DFT results

As measured, ZrPd3 (P63/mmc) has a volume of 15.74 Å³/atom (diffraction). According to r2SCAN, cubic intermetallic ZrPd3 [Pm-3m, cubic] has a V/N of 16.0 Å³ per atom.

According to r2SCAN, tetragonal TaRuPt4Si (tantalum ruthenium platinum silicide) [P4/mmm, tetragonal] has a V/N of 15.3 Å³ per atom.

At the the Bethe-Salpeter equation (on r²SCAN's bands) level, orthorhombic sulfur dioxide [Aea2, orthorhombic] shows a BSE-calculated electron–hole binding energy of the lowest-lying spin-singlet exciton of 3.408 eV, a splitting between the lowest singlet and the lowest bright exciton of 0.000 meV and a singlet–triplet exchange splitting of the lowest exciton of 1164.5 meV.

According to PBEsol, hexagonal Zr6MoSb2 (zirconium molybdenum antimonide) [P-62m, hexagonal] has a resistivity of a square wire of width 8 nm at 300 K of 64.9 uOhm cm.

At the rev-vdW-DF2 level, cubic K2MgRuH6 (potassium magnesium ruthenium hydride) [Fm-3m, cubic] shows a magnetic moment of 0.00 μ_B/atom.

According to r2SCAN, monoclinic Rb2Hf2O5 (rubidium hafnium oxide) [C2/m, monoclinic] has a V/N of 19.1 Å³ per atom.

According to r2SCAN, orthorhombic hafnium monoboride [Cmcm, orthorhombic] has a magnetic moment of 0.00 μ_B/atom.

At the HSE06 level, rhombohedral ErSc3O6 (erbium scandium oxide) [R3, rhombohedral] (remark: 4f levels left out) shows a calculated direct gap Eg^dir of 6.27 eV.

According to r2SCAN, Tl3NbS4 [I-43m] has a crystal density of 6.00 g cm⁻³, a formation energy with respect to competing phases of -54 meV/atom and a cohesion energy of 3.86 eV per atom.

According to r²SCAN+rVV10, rhombohedral NaNbTe2 (sodium niobium telluride) [R3m, rhombohedral] (gap: HSE06, wavelength: 1064, thickness: 500) has a calculated Kane energy at the minimum direct band gap of 1.85 eV.

At the HSE06+D3 level, triclinic triarsenic acid [P-1, triclinic] shows a calculated direct gap Eg^dir of 5.69 eV, a crystal density of 3.56 g cm⁻³ and a formation energy with respect to competing phases of -11 meV/atom.

According to r²SCAN+rVV10, SrZn2Al2 [I4/mmm] has a magnetic moment of 0.00 μ_B/atom.

When Li2Ti6O13 (C2/m) is measured, the band gap is 3.52 eV (powder). At the G0W0 with the Bethe-Salpeter equation (from r²SCAN) level, Li2Ti6O13 [C2/m] shows a calculated optical band gap (G0W0-BSE) of 4.05 eV, a lowest direct excitonic transition energy from G₀W₀ and the Bethe–Salpeter equation of 4.05 eV and a calculated binding energy of the exciton associated with the optical gap of 0.90 eV.

Measurements on Li3P (P63/mmc) find a density of 1.43 g/cm³ (Na3As type, 298 K). At the r²SCAN+rVV10 level, hexagonal Li3P [P63/mmc] shows a crystal density of 1.48 g cm⁻³, a formation energy with respect to competing phases of -111 meV/atom and a cohesion energy of 2.89 eV per atom.

At the r2SCAN level, monoclinic CsUO3Cl [P2_1/m, monoclinic] shows a formation energy of -2.94 eV per atom.

According to r²SCAN+rVV10, monoclinic NiBi6Br (nickel bismuth bromide) [Cm, monoclinic] has a V/N of 31.5 Å³ per atom.